Calculated properties

formula & symmetry & case & functional & remark & result & expt. \\
\hline
zinc-blende beryllium monosulfide & #216 & (111) biaxial strain, ε = -0.75% & DD-RSH-CAM & - & calculated band gap 4.5 eV & unstrained BeS (F-43m): band gap 5.5 eV \\
orthorhombic intermetallic Rh5Cu3 & #65 & lattice parameters set to Pt5Cu3 values & MACE-MPA-0 (machine-learned potential) & - & bulk modulus 133 GPa & - \\
Pd9NiSn2 & P4/mmm & - & DFT (PBEsol) & - & density of states within about 0.4 eV of the Fermi level 1.061 states/eV per atom & - \\
monoclinic intermetallic GdIn4 & #11 & - & MACE-MPA-0 (machine-learned potential) & without LO-TO splitting & highest zone-center phonon 125 cm⁻¹ & - \\
rhombohedral Ti3S5Se & #146 & - & GFN1-xTB (tight binding) & doubtful: it relaxed to a cell whose proportions differ from the given one's by over 8% & lowest optical phonon at the zone centre (negative if imaginary) 86.96 cm⁻¹ & - \\
trigonal NiSr3Sb2O9 & #164 & - & r²SCAN+SOC & - & magnetic moment 0.1 μB per atom & - \\
monoclinic intermetallic CaMg5AlGa & #15 & - & OFR2 & - & volume 23 Å³ per atom & - \\
monoclinic yttrium scandium aluminum nitride (Y2ScAlN4) & #12 & - & DFT (PBEsol) & - & volume 12 Å³ per atom & - \\
LiLuRhSb & F-43m & - & DFT-LDA & - & hole mass (harmonic mean over directions) 0.263 m_e & - \\
monoclinic intermetallic Co4Pt3Mn2 & #12 & (001) biaxial strain, ε = -2.4% & HSE06 hybrid DFT & - & calculated band gap 0.0 eV & - \\
monoclinic ZrHg3Se2Br6 & #14 & - & r2SCAN meta-GGA & - & volume 31 Å³ per atom & volume 29.88 Å³/atom (diffraction) \\
trigonal lanthanum yttrium lutetium oxide (La3Y2LuO9) & #156 & (10-10) biaxial strain, ε = -0.75% & r2SCAN meta-GGA & - & lattice constant c 17.73 Å; density 6.854 g/cm³; mean distance to the nearest neighbour 2.325 Å; shortest distance from Y to its first shell of neighbours 2.247 Å; strain normal to the (10-10) plane 1.058 % & - \\